First-principles data

| crystal | space group | case | theory | result | expt. |
|---|---|---|---|---|---|
| tetratitanium heptoxide (Ti$_{4}$O$_{7}$) | P$\bar{1}$ | - | r²SCAN | lattice parameter along the a axis 5.590 Å; unit cell dimension b 6.903 Å; c 7.110 Å | a = 5.593 Å (X-ray diffraction, on the paper's own axes) |
| Ti$_{6}$WIr$_{5}$(0 1 0) slab | Cmmm | 12.9 Å slab | HSE | density of states N(E) averaged over approximately E$_{F}$ ± 0.2 eV 0.374 states/eV per atom | - |